First-principles data

formula  space group  case  observed  functional  remark  result
ScIn3Al2N6  P3m1  neutral N vacancy (next to 1 In and 3 Sc), 36-atom cell, from the pure elements  -  MACE-MPA-0 (machine-learned potential)  -  formation energy E_f 3.08 eV
Al2Ru4NbTi  R-3m  point defect Hf_Nb, 1 in 4  -  DFT-PBEsol  -  ΔE_sub -0.12 eV
BiTiLa2O6  R3  point defect Sn_Ti, 1 in 4  -  DFT (r2SCAN)  -  total spin moment m_s of the cell 4 Bohr magnetons; highest spin moment of any atom 0.110 Bohr magnetons
In3Ga2P3As2  R3m  (11-20) surface, 8.2 Å film  -  r2SCAN+D3(BJ)  -  electron affinity 3.89 eV
Al4In3P3As4  R3m  point defect Si_P (site 3 of 3), 1 in 12  -  SevenNet-l3i5+D3(BJ) (machine-learned potential)  -  ΔE_sub 1.51 eV
HfN  P63/mmc  -  -  PW91  -  near-Fermi-level density of states (DOS, window half-width ≈ 0.2 eV) 0.264 states/eV per atom
Si3Ge2Sn  P3m1  neutral point defect H_i, under +1% of biaxial strain in the (0001) plane (on the ordered crystal's own axes), 24-atom cell, from the pure elements  -  DFT (LDA)  doubtful: it includes the strain energy of another functional's geometry  formation energy E_f 0.88 eV
TiGe2O6  C2/c  -  -  DFT (r2SCAN)  -  calculated E_g^dir 3.713 eV
Ca2FeO3Cl  P4/nmm  sheet, 2 layers  -  r2SCAN+rVV10  -  near-Fermi-level density of states (DOS, window half-width ≈ 0.2 eV) 0.107 states/eV per atom; spin polarization around the Fermi energy -39.87 %; highest spin moment of any atom 3.897 Bohr magnetons
NbCrP  Pnma  (001) surface, 3.7 Å film  -  DFT (r2SCAN)  doubtful: it includes the strain energy of another functional's geometry  surface energy γ 2.57 J/m^2
In3AsSb2  P3m1  -  -  PET-MAD-S 1.6 (machine-learned potential)  -  formation enthalpy -0.26 eV/atom
Zr2Fe  I4/mcm  neutral Fe vacancy, 24-atom cell  -  r2SCAN+rVV10  -  near-Fermi-level density of states (DOS, window half-width ≈ 0.4 eV) 1.034 states/eV per atom
LiAsSe2  C2/m  neutral point defect V_Li, 32-atom cell  undoped LiAsSe2 (Cc): band gap 1.11 eV (powder)  DFT-PBE  -  calculated maximum bandgap in the neighbourhood of the Fermi energy 0.228 eV; calculated energy of the lowest unoccupied state relative to the highest occupied state 0.000 eV
Hf3CN2  P21/m  -  -  DFT-PBEsol  -  formation enthalpy -1.71 eV/atom
ordered Hf0.5Zr0.5N(11-20) slab  P-6m2  6.3 Å film  -  DFT-PBEsol  -  workfunction 3.77 eV
PbSn3O4  -  neutral point defect V_Sn (site 2 of 2) in a sheet, 32-atom cell  -  PBE+D3(BJ)  doubtful  electron affinity 4.25 eV
ordered Sb4Te1.5Se1.5  C2/m  -  -  DFT-PBEsol  doubtful: it includes the strain energy of another functional's geometry  formation enthalpy -0.11 eV/atom
Cr3Ge  Pm-3n  neutral Ge vacancy, 32-atom cell, Cr-rich  -  optB88-vdW  -  formation energy E_f 2.34 eV
double perovskite CuSr2TeO6  -  point defect N_O (5-fold site), 16.7% N  -  HSEsol  -  calculated energy of the lowest unoccupied state relative to the highest occupied state 1.589 eV; total spin moment m_s of the cell 2 Bohr magnetons; highest spin moment of any atom 0.730 Bohr magnetons
SiC(10-10) slab  P63/mmc  5.0 Å film  -  PBE+D3(BJ)  doubtful  near-Fermi-level density of states (DOS, window half-width ≈ 0.2 eV) 0.156 states/eV per atom
MoLiC2(11-20) slab  R-3m  6.1 Å film  -  DFT (r2SCAN)  -  near-Fermi-level density of states (DOS, window half-width ≈ 0.2 eV) 0.191 states/eV per atom
SiO2  -  (110) slab, about 12 Å thick, with Se for the outermost O  -  DFT-PBEsol  -  workfunction 3.39 eV
Al2PtCo(110) slab  P4/mmm  8.5 Å film  -  SevenNet-0 (machine-learned potential)  -  surface energy γ 1.39 J/m^2
SiSe2  Ibam  -  a = 5.998, b = 9.669, c = 5.851 Å (diffraction, on the paper's own axes), density 3.65 g/cm³  PBE+D3(BJ)  -  a-axis length 5.848 angstrom; unit cell dimension b 9.428 angstrom; c lattice constant 5.840 angstrom; crystal density 3.837 g/cc; mean nearest-neighbor separation 2.298 angstrom; average distance from Se to its 2 nearest neighbors 2.298 angstrom
C40 VSi2  P6422  (0001) surface, 8.5 Å film  -  DFT (r2SCAN)  -  net spin moment 0.29 μB per atom
AlNi2Y2(100) slab  Immm  8.3 Å film  -  AM05  -  surface energy γ 1.68 J/m^2
CdPbSSe  R3m  (11-20) surface, 6.1 Å film  -  HSE06@PBE  -  calculated E_g^dir 2.826 eV
NbLaPb2S3O3  Pmm2  -  -  DFT-PBEsol  doubtful: the cell and its end members may not have kept one structure  ΔH_mix relative to Pb2LaNbO6 (Pmm2) and Pb2LaNbS6 (Pmm2) -51.72 meV/atom
phenacite-type germanium nitride  -  substitutional Ce impurity at the Ge site, substitution level 1/12  -  DFT-PBEsol  -  a-axis length 8.199 angstrom; c lattice constant 3.139 angstrom; ⟨d_NN⟩ (dopant site, 4-fold coordination) 2.140 angstrom; per-atom volume change ΔV/V_0 4.830 %
ordered In0.5Ga0.25Al0.25N  I-4  neutral point defect V_Al, 32-atom cell, from the pure elements  -  PET-OMat-S (machine-learned potential)  -  formation energy E_f 9.18 eV
Cd2SeS  P-4m2  -  -  DFT (r2SCAN)  -  atomic volume 27.1 Å³ per atom
PbI2  P63mc  neutral point defect V_Pb (site 1 of 2), 36-atom cell  -  PBE+D3(BJ)  doubtful  total spin moment m_s of the cell 0.136 Bohr magnetons; highest spin moment of any atom 0.014 Bohr magnetons